We ran GGA-PBE on VZrHfN$_{3}$ [Imm2, #44] (remark: doubtful: it includes the strain energy of another functional's geometry) and found that its E$_{form}$ is -1.4 eV/atom. When zinc-blende InSb is calculated with DFT-LDA, the VRH shear modulus G is 21.33 GPa, the VRH Young's modulus is 55.47 GPa, the elastic stiffness constant C$_{11}$ is 65.16 GPa, the elastic stiffness constant C$_{12}$ is 36.76 GPa, the elastic stiffness constant C$_{44}$ is 28.03 GPa and the VRH Poisson's ratio is 0.300. Measurements on it find a shear modulus of 22.1 GPa (isotropic average of measured elastic constants), a Young's modulus of 61.9 GPa (zincblende, isotropic polycrystal average), a C11 of 67.2 GPa (zincblende, 298 K), a C12 of 37.88 GPa (sphalerite, single crystal, extrapolated to 0 K), a C44 of 31 GPa and a Poisson's ratio of 0.27 (sphalerite). We ran GGA-PBE on CaF2 [Fm-3m] and found that its hole conductivity effective mass (directional harmonic mean) is 2.026 m0. When Co4Al3Si [R3] (+0.8% biaxial strain in the (0001) plane) is calculated with r²SCAN, the net magnetization is 0.3 Bohr magnetons per atom. When TiZrHfN$_{3}$ [P3m1, #156] is calculated with GGA-PBEsol, the E$_{form}$ is -1.9 eV/atom. When Cd$_{2}$Sn$_{2}$Se$_{3}$Te [P4/mmm, #123] is calculated with PET-OMAD-S (machine-learned potential), the E$_{form}$ is -0.4 eV/atom. We ran PBEsol+D3(BJ) on InAlPSb [Pmm2] (+1.2% uniaxial strain along [001]) (remark: without LO-TO splitting) and found that its highest phonon wavenumber at q = 0 (without LO–TO splitting) is 393 cm⁻¹. When AlCu$_{2}$Ag$_{2}$ [I4mm, #107] (under biaxial strain of -0.8% in the (001) plane) is calculated with GGA-PBEsol, the volume per atom is 14 Å³/atom. We ran rev-vdW-DF2 on galena (PbS) [Fm-3m] and found that its VRH Poisson's ratio is 0.265, its longitudinal wave speed c$_{L}$ in a polycrystal is 3.633 km s⁻¹, its v$_{t}$ (polycrystal) is 2.056 km s⁻¹ and its θ$_{D}$ from elastic constants is 228.3 K. Experiment gives it a Poisson's ratio of 0.28 (300 K, ultrasonic pulse-echo), a longitudinal speed of sound of 3460 m/s, or 3.46 km/s (NaCl type), a transverse speed of sound of 1900 m/s (300 K, ultrasonic pulse-echo) and a Debye temperature of 228 K. We ran GGA-PBEsol on Na3LiS4 [P3m1] and found that its calculated minimum vertical band gap is 1.143 eV. We ran GGA-PBE on NbTaLi$_{2}$O$_{6}$ [R3, #146] (strained +4.5% in shear between [1$\bar{1}$00] and [11$\bar{2}$0]) and found that its electron effective mass m* is 0.95 m0. When C54-TiSi$_{2}$ is calculated with GGA-PBE, the DOS at the Fermi level is 0.386 states/eV per atom.